First-principles data

At the r2SCAN+DMFT at 600 K with no U on the anions level, monoclinic nickel(II) tungstate shows a photon energy at α = 5 × 10⁴ cm⁻¹ for an insulator in DMFT of 3.4 eV, a DMFT solar absorptance of a 200 nm film of 2.7 %, a DMFT absorption coefficient at 633 nm of 0.0 per μm, a DMFT-calculated reflectivity R at λ = 633 nm of 17 % and a paramagnetic-phase gap from DMFT optics of 3.2 eV. Measurements on it find an optical gap of 3.0 eV (from a Tauc plot that assumes an indirect gap, at room temperature, by optical absorption, on a platelet of compacted powder).
According to PBEsol+DMFT at 600 K with no U on the anions, MnGaSnO5 (Pnnm, no. 58) has a photon energy at α = 5 × 10⁴ cm⁻¹ for an insulator in DMFT of 3.0 eV, a DMFT absorption coefficient at 633 nm of 1.0 per μm, a DMFT-calculated reflectivity R at λ = 633 nm of 13 %, a paramagnetic-phase gap from DMFT optics of 1.3 eV and a solar absorptance αs of the 200 nm insulating film (DMFT) of 23 %.
According to PBEsol+DMFT at 600 K with no U on the anions, ZnFe2V3O11 (P-1) (remark: with a gap that is probably too wide) has a photon energy at α = 5 × 10⁴ cm⁻¹ for an insulator in DMFT of 2.5 eV, a DMFT absorption coefficient at 633 nm of 1.5 per μm, a DMFT-calculated reflectivity R at λ = 633 nm of 19 %, a paramagnetic-phase gap from DMFT optics of 1.3 eV and a solar absorptance αs of the 200 nm insulating film (DMFT) of 29 %.